Computed values

As measured, CoAs (Pnma) has a volume of 13.52 Å³/atom (diffraction). Calculations on modderite (cobalt arsenide) with SevenNet-l3i5 (machine-learned potential) yield an atomic volume of 13.4 Å^3/atom.